Formula, Space group, Case, Theory, Result, lab value
ScIn2GaN4, Cmmm, +2.25% uniaxial strain along [001], DFT-PBE, distance from nitrogen to the furthest atom in its first coordination sphere 2.378 Å; average lateral strain -0.664 %, -
WPt2S6, -, two-dimensional (2D) nanosheet, DFT-PBEsol, DOS near EF (about ±0.2 eV) 0.611 states/eV per atom, -
ordered Ge1.5Si1.5N4, C2, -, PBE+D3(BJ), conduction-band effective mass 0.39 m0, -
face-centered cubic Cu, -, (110) in-plane biaxial strain of -1.5%, DFT-PBE, mean atomic volume 12 A^3/atom, unstrained Cu (Fm-3m): volume = 11.50 Å³/atom (diffraction)